1. RhSn₂ (space group Pnma): r²SCAN cell volume per atom 20.2 A^3/atom [experiment: RhSn2 (I4/mcm): volume = 19.37 Å³/atom (diffraction)]
2. CdHgZn₂S₄ (space group I4̄2m): GLLB-SC harmonic mean of the directional hole effective masses 0.349 mₑ
3. KLaTa₂O₆ (space group Fm3̄m): PBEsol density of electronic states g(E) within roughly 0.2 eV on either side of the Fermi level 0.286 states/eV per atom
4. Al₇P₅Sb₂ (space group R3m): SevenNet-0 (machine-learned potential) cell volume per atom 22.9 A^3/atom
5. Fe₃Co₄Sn₂ (space group P3̄m1): optB86b-vdW magnetic moment 1.45 Bohr magnetons per atom
6. PbCd₂SnSe₄ (space group Pmmm): LDA density of electronic states g(E) within roughly 0.2 eV on either side of the Fermi level 0.175 states/eV per atom
7. FeGa₄Al (space group I4/mcm): WC density of electronic states g(E) within roughly 0.4 eV on either side of the Fermi level 0.600 states/eV per atom, near-EF spin polarization -14.97 %, maximum local spin moment 0.457 μ_B
8. SiGe (space group R3m): PBEsol cell volume per atom 21.4 A^3/atom
9. Pd₇Cu (space group I4/mmm): LDA (VWN) density of electronic states g(E) within roughly 0.2 eV on either side of the Fermi level 1.505 states/eV per atom
10. V₇Ir (space group I4/mmm): PBEsol density of electronic states g(E) within roughly 0.2 eV on either side of the Fermi level 0.878 states/eV per atom, GH 83.16 GPa, aggregate Young's modulus Y (VRH) 222.5 GPa, C11 331.8 GPa, C12 196.0 GPa, C13 158.2 GPa
11. La₂Nb₂SiO₉ (space group C2/m): GW (G0W0@r2SCAN) calculated direct band gap 1.696 eV
12. Mg3S2Se (space group Cm): LDA E_form -1.44 eV atom⁻¹
13. Ta₃NbW₂Ag₂ (space group Pmm2), at 3 GPa: PBEsol+DMFT largest long-lived d-shell local moment in the paramagnetic state 0.109 μ_B, maximum equal-time d-shell moment 1.750 μ_B, quasiparticle mass renormalization 1.025
14. LiH3NI (space group P21): rev-vdW-DF2 calculated direct band gap 3.981 eV
15. Hf₆NiGa₂ (space group P6̄2m), -1.5% uniaxial strain along [0001]: PBEsol+DMFT largest long-lived d-shell local moment in the paramagnetic state 0.000 μ_B, maximum equal-time d-shell moment 1.066 μ_B, quasiparticle mass renormalization 1.012
16. BaCuMnSe₃ (space group P2₁/m): SOGGA (remark: doubtful: it includes the strain energy of another functional's geometry) E_form -0.85 eV atom⁻¹